First-principles data

Formula  Space group  measured  Functional  Result
BaAgAs  P63/mmc  a = 4.607, c = 8.915 Å (powder XRD)  DFT-LDA  density 6.853 g/cm³; mean distance to the nearest neighbour 2.875 Å; lattice constant a 4.517 Å; lattice constant c 8.781 Å; mean distance from the Ba site to its 12 nearest neighbours 3.409 Å
Pb2SbTaO6  Amm2  -  DFT (PBEsol)  density 8.779 g/cm³; mean distance to the nearest neighbour 2.064 Å; lattice constant a 8.132 Å; lattice constant b 6.182 Å; lattice constant c 6.118 Å; mean distance from the Ta site to its 4 nearest neighbours 1.901 Å
CsInNb2O7  P4/mmm  -  DFT (PBEsol)  density 5.472 g/cm³; mean distance to the nearest neighbour 2.090 Å; lattice constant a 3.840 Å; lattice constant c 11.23 Å; mean distance from the In site to its 12 nearest neighbours 2.639 Å
LuLaFe4  F-43m  -  DFT (PBEsol)  density 9.600 g/cm³; mean distance to the nearest neighbour 2.679 Å; lattice constant a 7.190 Å; mean distance from the La site to its 16 nearest neighbours 3.015 Å
Y3InN4  R-3m  -  DFT-LDA  density 6.707 g/cm³; mean distance to the nearest neighbour 2.377 Å; lattice constant a 3.398 Å; lattice constant c 32.50 Å; mean distance from the In site to its 6 nearest neighbours 2.357 Å
Ag2InGe  Fm-3m  -  DFT (PBEsol)  density 8.833 g/cm³; mean distance to the nearest neighbour 2.909 Å; lattice constant a 6.718 Å; mean distance from the Ag site to its 8 nearest neighbours 2.909 Å
SrAlGe  P-6m2  a = 4.294, c = 4.72 Å (single crystal, 160 K, single-crystal X-ray diffraction)  DFT (PBEsol)  density 4.196 g/cm³; mean distance to the nearest neighbour 2.783 Å; lattice constant a 4.287 Å; lattice constant c 4.656 Å; mean distance from the Sr site to its 12 nearest neighbours 3.398 Å
ErNi2B2C  I4/mmm  a = 3.509, c = 10.582 Å (diffraction)  DFT (PBEsol)  density 8.422 g/cm³; mean distance to the nearest neighbour 1.840 Å; lattice constant a 3.489 Å; lattice constant c 10.31 Å; mean distance from the Er site to its 4 nearest neighbours 2.467 Å